Simulation summary

formula & symmetry & system & functional & remark & result & observed \\
\hline
Ba2RhAu & R3m & - & r2SCAN & doubtful & mean magnitude of the group velocity on the Fermi surface 1.879 10⁵ m/s & - \\
Fe3Ni & P4/mmm & - & MS0 & doubtful & mean magnitude of the group velocity on the Fermi surface 3.169 10⁵ m/s & - \\
L12 Fe3Pt & - & parallel spins & PBEsol & - & mean magnitude of the group velocity on the Fermi surface 3.064 10⁵ m/s; largest on-site spin moment 2.577 Bohr magnetons & Fe3Pt (ordered fcc, Pm-3m): ordered moment 2.7 μB (for Fe) \\
AgAuNiSn & P3m1 & at a pressure of 5 GPa & PBEsol & doubtful & mean magnitude of the group velocity on the Fermi surface 5.884 10⁵ m/s & - \\
AsTe & Cmcm & - & optB88-vdW & doubtful & mean magnitude of the group velocity on the Fermi surface 11.21 10⁵ m/s & - \\
B2 IrAl & Pm-3m & uniaxial strain ∥ [001]: +1.5%, transverse dimensions constant & PBEsol & doubtful & mean magnitude of the group velocity on the Fermi surface 4.051 10⁵ m/s & - \\
Ti3Sn & Pm-3m & strained +2.25% in shear between [110] and [001] & HISS & doubtful & mean magnitude of the group velocity on the Fermi surface 2.785 10⁵ m/s & - \\
BaLa2Ir & R-3m & (0001)-plane biaxial strain: -0.5% & vdW-DF-cx & doubtful & mean magnitude of the group velocity on the Fermi surface 3.010 10⁵ m/s & - \\
Ni2CoSn & F-43m & - & PBEsol & - & mean magnitude of the group velocity on the Fermi surface 1.895 10⁵ m/s; spin polarisation in the vicinity of the Fermi level -53.25 % & - \\
MgGa2 & I4/mmm & - & SCAN & doubtful & mean magnitude of the group velocity on the Fermi surface 11.46 10⁵ m/s & - \\
CuSbTe2 & Cmmm & - & r2SCAN & doubtful & mean magnitude of the group velocity on the Fermi surface 7.443 10⁵ m/s & - \\
B19 WIr & Pmma & uniaxial [001] strain of +2.4% & LDA & doubtful & mean magnitude of the group velocity on the Fermi surface 5.206 10⁵ m/s & - \\
Au2SnBi & P-6m2 & - & rMS-RPBEl & - & mean magnitude of the group velocity on the Fermi surface 8.272 10⁵ m/s & - \\
Nb2C & P-3m1 & - & r2SCAN & doubtful & mean magnitude of the group velocity on the Fermi surface 3.243 10⁵ m/s & - \\
Cu3Mg & Pm-3m & on the lattice of Cu3Ag & LDA & doubtful & mean magnitude of the group velocity on the Fermi surface 10.57 10⁵ m/s & - \\
L12 Pt3Ag & Pm-3m & +1% uniaxial strain along [110] & PBEsol & - & mean magnitude of the group velocity on the Fermi surface 4.297 10⁵ m/s; E_strain 0.748 meV atom⁻¹; uniaxial stress σ (positive in tension) 1.693 GPa & - \\
HfN & P63/mmc & -2.25% uniaxial strain along [0001] & HISS & doubtful & mean magnitude of the group velocity on the Fermi surface 8.860 10⁵ m/s & - \\
V2AuAl & I4/mmm & - & r2SCAN & doubtful & mean magnitude of the group velocity on the Fermi surface 3.639 10⁵ m/s & - \\
PtCu3 & Pm-3m & +3% uniaxial strain along [110], other dimensions held & rVV10 & doubtful & mean magnitude of the group velocity on the Fermi surface 5.253 10⁵ m/s & - \\
TiAu & Pm-3m & lattice fixed to that of WAu & PBEsol & - & mean magnitude of the group velocity on the Fermi surface 2.786 10⁵ m/s; spin polarisation in the vicinity of the Fermi level 26.68 %; largest on-site spin moment 0.576 Bohr magnetons & unstrained TiAu (orthorhombic Pmma): ordered moment 0.15 μB (for Ti, neutron diffraction) \\
HfNb2Cu & P4/mmm & - & r2SCAN & doubtful & mean magnitude of the group velocity on the Fermi surface 3.030 10⁵ m/s & - \\
AsSe & P63/mmc & at a pressure of 4.5 GPa & vdW-DF-C09 & - & mean magnitude of the group velocity on the Fermi surface 5.284 10⁵ m/s; H − H(Cmc21) 349.0 meV atom⁻¹ & - \\
Heusler FeCo2Ge & Fm-3m & - & PBEsol & - & mean magnitude of the group velocity on the Fermi surface 2.033 10⁵ m/s; spin polarisation in the vicinity of the Fermi level -69.35 %; largest on-site spin moment 2.752 Bohr magnetons & - \\
ScNbMn2 & P4/mmm & - & r2SCAN & doubtful & mean magnitude of the group velocity on the Fermi surface 3.059 10⁵ m/s & - \\